DFT results

InI<sub>3</sub>, two-dimensional crystal
functional: r2SCAN meta-GGA
conduction band minimum below the vacuum level: 4.46 eV

monoclinic As<sub>4</sub>Se<sub>2</sub>S<sub>3</sub> in No. 15, -2.4% uniaxial strain along [100]
functional: MGGAC
remark: doubtful
directionally averaged hole effective mass (harmonic mean): 0.517 m0

CdAuF5 in P-1, -2.25% biaxial strain in the (001) plane
functional: HSE06 hybrid DFT
electron band mass: 2.02 m0

tetragonal Fe<sub>2</sub>NiSi in No. 123
functional: DFT (PBEsol)
calculated VBM–CBM gap: 0.00 eV

hexagonal Y<sub>3</sub>PdIn<sub>5</sub> in No. 189, -1.5% uniaxial strain along [1-100]
functional: r2SCAN meta-GGA
mean atomic volume: 23.9 A^3/atom

rhombohedral Ti<sub>3</sub>GaVSe<sub>8</sub> in No. 160
functional: PET-OMat-S (machine-learned potential)
mean atomic volume: 22.2 A^3/atom

Sr2ZrIrO6 in C2/m, no. 12
functional: DFT (PBEsol)
mean atomic volume: 12.9 A^3/atom

rhombohedral YRu in No. 166
functional: DFT (PBEsol)
mean atomic volume: 19.6 A^3/atom

wurtzite GaAs, +3% biaxial strain in the (11-20) plane
functional: HSE06 hybrid DFT
calculated smallest valence-to-conduction band gap at the same k-point: 0.702 eV
directionally averaged hole effective mass (harmonic mean): 0.114 m0
E<sub>strain</sub>: 19.43 meV/atom
half-trace of the in-plane stress tensor (compression negative): 4.452 GPa
measured: unstrained GaAs (F-43m): band gap = 1.43 eV (bulk); unstrained GaAs (phase not stated): hole mass = 0.082 m_e (4 K)

trigonal Fe<sub>3</sub>Co<sub>3</sub>Pt<sub>4</sub> in No. 156
functional: DFT (PBEsol)
density of states within about 0.2 eV of the Fermi energy: 1.033 states/eV per atom
spin polarization ratio near the Fermi energy: -44.51 %
highest spin moment of any atom: 2.813 μB

tetragonal BeCdSnPbP<sub>4</sub> in No. 82
functional: MACE-MPA-0 (machine-learned potential)
remark: without LO-TO splitting
highest optical phonon frequency at Γ: 525 1/cm

tetragonal RuNi<sub>5</sub>Cu<sub>4</sub> in No. 123
functional: SOGGA
enthalpy of formation: 0.06 eV atom⁻¹

orthorhombic TiMoFe in No. 74
functional: SevenNet-0 (machine-learned potential)
enthalpy of formation: -0.20 eV atom⁻¹

hexagonal GaB<sub>2</sub> in No. 191
functional: MACE-MPA-0 (machine-learned potential)
C<sub>44</sub>: 16.03 GPa
Poisson's ratio (Hill): 0.389

Fe2PtPd in Pmmm
functional: EAM (force field)
remark: without LO-TO splitting
highest optical phonon frequency at Γ: 244 1/cm

PbSbSe2I in C2/m, at p = 1.5 GPa
functional: r2SCAN meta-GGA
mean atomic volume: 31.7 A^3/atom

phi-AgIn<sub>2</sub>, -0.75% uniaxial strain along [001]
functional: r2SCAN meta-GGA
mean atomic volume: 22.4 A^3/atom
measured: unstrained AgIn2 (I4/mcm): volume = 22.17 Å³/atom (diffraction)

Ti3ReSe8 in P-3m1, no. 164
functional: rev-vdW-DF2
density: 6.312 g/cm³
mean nearest-neighbour (NN) spacing: 2.548 Å
a-axis length: 3.504 Å
unit-cell parameter c: 23.79 Å
⟨d<sub>NN</sub>⟩ (Re site, 6-fold coordination): 2.543 Å

cubic TiAg in No. 221
functional: r2SCAN-L
calculated VBM–CBM gap: 0.00 eV

monoclinic CH<sub>8</sub>AsN<sub>3</sub>O<sub>4</sub> in No. 14, at 2 GPa
functional: r2SCAN+D3(BJ)-ATM
mean atomic volume: 8.4 A^3/atom
measured: CH8AsN3O4 (P21/c) at ambient pressure: volume = 9.58 Å³/atom (295 K, diffraction)

tetragonal MnNi<sub>12</sub>Ag<sub>3</sub> in No. 123
functional: HSE12s
remark: doubtful: the cells may be in different spin or electronic states, so their differences needn't come from the stated change
total magnetic moment per atom: 0.92 μ_B/atom

SnPbGe2 in Pmc21
functional: r2SCAN meta-GGA
a-axis length: 4.387 Å
b: 7.616 Å
unit-cell parameter c: 7.234 Å
density: 6.474 g/cm³
mean nearest-neighbour (NN) spacing: 2.673 Å

monoclinic Y<sub>4</sub>Cu<sub>4</sub>Se<sub>3</sub>STe<sub>4</sub> in No. 6
functional: r2SCAN meta-GGA
mean atomic volume: 26.4 A^3/atom

cubic BaSrScHfO<sub>6</sub> in No. 216
functional: HSE06 hybrid DFT
enthalpy of formation: -3.08 eV atom⁻¹

monoclinic Ca<sub>2</sub>IrGaO<sub>6</sub> in No. 12, +1.5% biaxial strain in the (010) plane
functional: HSE06 hybrid DFT
total magnetic moment per atom: 0.20 μ_B/atom

rhombohedral ordered GeS<sub>0.25</sub>Te<sub>0.75</sub> in No. 160
functional: DFT (PBEsol)
isotropic shear modulus μ (Hill approximation): 29.70 GPa
VRH Young's modulus: 73.17 GPa
C<sub>11</sub>: 93.95 GPa
C<sub>12</sub>: 22.29 GPa
C<sub>13</sub>: 33.23 GPa
C<sub>33</sub>: 53.50 GPa

monoclinic PtCu<sub>6</sub>Al<sub>7</sub> in No. 10
functional: BEEF-vdW
mean atomic volume: 13.8 A^3/atom

tetragonal Pd<sub>2</sub>Pt<sub>2</sub>Al in No. 139, +3% uniaxial strain along [100]
functional: r2SCAN meta-GGA
unit-cell parameter c: 17.95 Å
density: 14.15 g/cm³
mean nearest-neighbour (NN) spacing: 2.641 Å
shortest Pd nearest-neighbour distance: 2.553 Å
longest Pd–neighbour distance in the first coordination sphere: 2.917 Å
average lateral strain: -1.183 %

Ti2Cu3Ni in Cmmm, on the lattice of Ti2Cu3Al
functional: DFT (PBEsol)
density of states within about 0.2 eV of the Fermi energy: 1.028 states/eV per atom
spin polarization ratio near the Fermi energy: 18.54 %
highest spin moment of any atom: 0.503 μB

tetragonal Ta<sub>4</sub>BC in No. 127
functional: DFT (PBEsol)
remark: without LO-TO splitting
highest optical phonon frequency at Γ: 604 1/cm

orthorhombic WSnS<sub>4</sub> in No. 59
functional: DFT (PBEsol)
density of states within about 0.4 eV of the Fermi energy: 0.386 states/eV per atom

monoclinic CrNbN<sub>2</sub> in No. 8
functional: r2SCAN meta-GGA
density of states within about 0.4 eV of the Fermi energy: 0.121 states/eV per atom
highest spin moment of any atom: 2.474 μB